Computed values

In the lab, Na2B4O7 (P-1) shows a volume of 10.13 Å³/atom (diffraction). Calculations on α-Na₂B₄O₇ in P-1, no. 2 with RPBE yield a volume of 12.4 Å³/atom.
When LaNbO4 (C2/c) is measured, the volume is 13.95 Å³/atom (diffraction). With hybrid DFT (HSE06), we obtain for fergusonite LaNbO₄ in C2/c, no. 15 a volume of 14.1 Å³/atom.
Measurements on S (R-3) find a volume of 23.56 Å³/atom (183 K, diffraction). Calculations on cyclohexasulfur (S) with B3LYP (remark: it relaxed far from the starting structure) yield a volume of 110.7 Å³/atom.
As measured, Cr3Si (Pm-3n) has a volume of 11.81 Å³/atom (diffraction). With DFT (r2SCAN), we obtain for A15 Cr₃Si a volume of 11.4 Å³/atom.
When RbTiO(PO4) (Pna21) is measured, the volume is 14.00 Å³/atom (diffraction). Calculations on orthorhombic RbTiO(PO₄) in Pna2₁, no. 33 with BLYP yield a volume of 14.8 Å³/atom.
In the lab, ZrSi2 (Cmcm) shows a volume of 16.71 Å³/atom (diffraction). Calculations on ZrSi2 in Cmcm with PET-OMATPES (a learned potential that was trained on r²SCAN), at its own relaxed structure and not DFT's yield a volume of 16.8 Å³/atom.
Measurements on LiGaSe2 (Pna21) find a volume of 22.98 Å³/atom (diffraction). With HSE06+D3, we obtain for β-NaFeO2-type LiGaSe₂ a volume of 22.1 Å³/atom.
With B3LYP, we obtain for cubic RbBH₄ in F-43m, no. 216 a volume of 14.8 Å³/atom.
When Ba3Dy2P4S16 (Pbcn) is measured, the volume is 24.72 Å³/atom (293 K, diffraction). With vdW-DF3-opt2, we obtain for orthorhombic Ba₃Dy₂P₄S₁₆ in Pbcn, no. 60 a volume of 24.3 Å³/atom.
With RPBE, we obtain for cubic Laves phase LaAl₂ in Fd-3m, no. 227 a volume of 23.1 Å³/atom.
With PBE+D3, we obtain for tetragonal Sr₂ZnSn₂OS₆ in P-42₁m, no. 113 a volume of 24.5 Å³/atom.
Experiment gives HoN (Fm-3m) a volume of 14.44 Å³/atom (diffraction). With vdW-DF3-opt2, we obtain for HoN in Fm-3m a volume of 14.2 Å³/atom.
Experiment gives Pb7Bi4Se13 (C2/m) a volume of 28.43 Å³/atom (100 K, diffraction). With vdW-DF2, we obtain for monoclinic Pb₇Bi₄Se₁₃ in C2/m, no. 12 a volume of 33.4 Å³/atom.
Experimentally, Y2Mo4O15 (P21/c) has a volume of 15.79 Å³/atom (293 K, diffraction). With r²SCAN0, we obtain for Y2Mo4O15 in P21/c a volume of 15.7 Å³/atom.
With RPBE, we obtain for orthorhombic LiBH₄ in Pnma, no. 62 (remark: it relaxed far from the starting structure) a volume of 9.8 Å³/atom.
Calculations on LaRh in Cmcm with revPBE+D3 yield a volume of 22.4 Å³/atom.
Experiment gives TiNi3 (P63/mmc) a volume of 11.67 Å³/atom (diffraction). Calculations on eta-TiNi₃ with revPBE+D3 yield a volume of 11.1 Å³/atom.
In experiments on CuCrO2 (R-3m), the volume is 10.91 Å³/atom (diffraction). Calculations on rhombohedral CuCrO₂ in R-3m, no. 166 with r²SCAN+U, at 300 K with vibrations yield a volume of 11.0 Å³/atom.
When Yb2Ti2O7 (Fd-3m) is measured, the volume is 11.68 Å³/atom (diffraction). Calculations on pyrochlore Yb₂Ti₂O₇ with LAK yield a volume of 11.7 Å³/atom.
Calculations on cubic LiBaF₃ in Pm-3m, no. 221 with HSE06+D3 yield a volume of 12.3 Å³/atom.
Experiment gives KCuF3 (I4/mcm) a volume of 13.49 Å³/atom (diffraction). With MS2, we obtain for perovskite KCuF3 in I4/mcm a volume of 13.5 Å³/atom.
Calculations on trigonal MgBr₂ in P-3m1, no. 164 with PBE0 yield a volume of 30.7 Å³/atom.
Calculations on vacancy-ordered double perovskite Cs2SnBr6 in Fm-3m with r²SCAN+rVV10 yield a volume of 34.8 Å³/atom.
As measured, Hf2Au (I4/mmm) has a volume of 20.19 Å³/atom (diffraction). With DFT-PBE, we obtain for tetragonal Hf₂Au in I4/mmm, no. 139 a volume of 20.6 Å³/atom.